crystal, space group, functional, result, experiment
nantokite (cuprous chloride), -, HSE06, static relative permittivity 7, static permittivity 10
Bi2ZnB2O7, Pba2, BEEF-vdW, bulk elastic modulus 87 GPa, -
orthorhombic indium vanadate, -, PBE+D3, theoretical bandgap energy 3.1 eV, -
ClInS4Sb2, "C2/m, #12", r2SCAN, atomic volume 25 A^3/atom, "volume 24.32 Å³/atom (293 K, diffraction)"
monoclinic Cu2GeS3, Cc, HSEsol, Debye temperature 365 K, Debye temperature 254 K (300 K)
CdI2-type cobalt iodide, -, LDA, a 3.762 Å; c-axis lattice parameter 6.039 Å, a = 3.96 Å
ThO2 (thoria), "Fm-3m, #225", r2SCAN+D4, bulk elastic modulus 203 GPa, bulk modulus 195.3 GPa
C15 Fe2Y, -, r2SCAN+rVV10, magnetic moment 1.2 μB per atom, "saturation moment per atom 0.967 μB (cubic, magnetization)"